First-principles data

Crystal & Space group & System & Method & Remark & Result & measured \\
\hline
51R-carborundum & - & +3% biaxial strain in the (0001) plane & PET-OMat-S (machine-learned potential) & - & atomic volume 11.1 A^3/atom & unstrained SiC (51-layer polytype, R3m): volume 10.34 Å³/atom (diffraction) \\
LiVS2 & C2/m & - & DFT-PBE & - & DOS near E_F (about ±0.4 eV) 0.561 states/eV per atom; largest on-site spin moment 1.325 Bohr magnetons & - \\
3R-MoSe2 & R3m & +2% biaxial strain in the (0001) plane & HSE06@PBE & - & computed energy gap 1.10 eV & MoSe2 (R3m): optical gap 1.54 eV (nanostructure, 1 layer, photoluminescence) \\
Hg-1223 (Ba2Ca2Cu3HgO8) & - & -0.5% biaxial strain in the (001) plane & DFT-PBE & - & a 3.883 Å; length of lattice vector c 16.32 Å; volumetric mass density 5.899 g/cm^3; nearest-neighbor distance averaged over all atoms 2.127 Å; d_min(Hg–first shell) 2.011 Å; maximum first-shell bond length around mercury 2.011 Å & unstrained Ba2Ca2Cu3HgO8 (Hg-1223, P4/mmm): a = 3.852, c = 15.83 Å (X-ray powder diffraction) \\
CdO2Sn & Cm, monoclinic & - & DFT-r2SCAN & - & computed direct gap E_g,dir 1.242 eV & - \\
TaVS5 & I4mm & at 4 GPa & DFT-PBEsol & - & DOS near E_F (about ±0.2 eV) 0.527 states/eV per atom & - \\
GeMo2Si5V & I4mm, tetragonal & - & DFT-PBE & - & heat of formation -0.41 eV atom⁻¹ & - \\
Ba2Al4AsP3 & P21 & -1% uniaxial strain along [100] & DFT-HSE06 & doubtful: the k-points may have missed a band edge, or a crossing of bands & computed energy gap 1.58 eV & - \\
SiGe5N8 & Pm & - & rev-vdW-DF2 & doubtful: it includes the strain energy of another functional's geometry & heat of formation -0.28 eV atom⁻¹ & - \\
Au3S2TaTe2 & Cmm2, orthorhombic & - & MACE-MPA-0 (machine-learned potential) & - & atomic volume 28.4 A^3/atom & - \\
Al2NbO6Sr & P-3m1, trigonal & - & MACE-MPA-0 (machine-learned potential) & - & atomic volume 12.1 A^3/atom & - \\
CdLaLiP2 & Pmmm, orthorhombic & - & DFT-PBEsol & - & atomic volume 19.2 A^3/atom & - \\
Al2CoNb & P4/mmm, tetragonal & spins alternating (110) planes & DFT-PBEsol & - & volumetric mass density 6.038 g/cm^3; nearest-neighbor distance averaged over all atoms 2.713 Å & - \\
ordered GaSe0.25S0.75 & P3m1, trigonal & - & PBE+D3(BJ) & - & a 3.649 Å; length of lattice vector c 15.58 Å; volumetric mass density 4.196 g/cm^3; nearest-neighbor distance averaged over all atoms 2.387 Å; d_min(Ga–first shell) 2.366 Å; maximum first-shell bond length around gallium 2.457 Å & - \\
CdS (cadmium monosulfide) & P3221, trigonal & - & r2SCAN+rVV10 & doubtful: the cell is unstable against strain in DFT & elastic constant C44 43.23 GPa; Poisson's ratio from the Hill-averaged bulk and shear moduli 0.299; longitudinal wave speed c_L in a polycrystal 4.854 km s⁻¹; transverse sound velocity v_t of the polycrystalline aggregate 2.599 km s⁻¹; Debye temperature (elastic) 317.9 K & CdS (P63mc): longitudinal speed of sound 4.47 km/s, Debye temperature 210 K (300 K); CdS (hexagonal, P63mc): Poisson's ratio 0.38 (polycrystal, 293 K); CdS (hexagonal, class 6mm, P63mc): transverse speed of sound 1800 m/s (piezoelectrically stiffened shear mode v4D) \\
GaInN2 & P3m1 & - & DFT-HSE06 & - & computed energy gap 1.41 eV & In0.5Ga0.5N (alloy, wurtzite, P63mc): band gap 1.75 eV (film, 295 K, optical absorption) \\
NiWO4 (nickel tungsten oxide) & P2/c, monoclinic & spins alternating (100) planes & DFT-r2SCAN & - & largest on-site spin moment 1.648 Bohr magnetons; total energy relative to the FM-initialised calculation -16.41 meV per Ni atom & NiWO4 (P2/c): ordered moment 2.25 μB (single crystal, for Ni, single-crystal neutron diffraction) \\
C2MoTa & P4/mmm, tetragonal & - & WC & - & DOS near E_F (about ±0.2 eV) 0.469 states/eV per atom; average band velocity magnitude at E_F 6.768 10⁵ m/s & - \\
SeTeW & - & two-dimensional structure, -0.5% biaxial strain in its plane & r2SCAN+rVV10 & doubtful & E_vac − E_VBM 5.49 eV & - \\
YAlO3 (yttrium monoaluminate) & Imma, orthorhombic & +2% biaxial strain in the (001) plane & MACE-MPA-0 (machine-learned potential) & - & elastic strain energy 8.329 meV/atom; mean biaxial stress (tension positive) 6.191 GPa & - \\
hexagonal GST147 & P-3m1, trigonal & - & rev-vdW-DF2 & - & a 4.304 Å; length of lattice vector c 23.65 Å; volumetric mass density 6.359 g/cm^3; nearest-neighbor distance averaged over all atoms 3.033 Å; d_min(Sb–first shell) 3.023 Å; maximum first-shell bond length around antimony 3.192 Å & a = 4.23, c = 23.82 Å (trigonal layered 147 phase, single crystal, 300 K, powder XRD), density 6.503 g/cm³ (trigonal, calculated from lattice parameters) \\
rutile SnO2 & P42/mnm & -3% uniaxial strain along [001] & HSE06@PBE & - & computed direct gap E_g,dir 2.932 eV & unstrained SnO2 (P42/mnm): band gap 3.6 eV (300 K, optical) \\
B2O7PbSc2 & R32, rhombohedral & - & DFT-PBEsol & - & heat of formation -2.65 eV atom⁻¹ & - \\
Cs3K3MnO4 & P63mc, hexagonal & - & DFT-r2SCAN & - & largest on-site spin moment 4.370 Bohr magnetons & - \\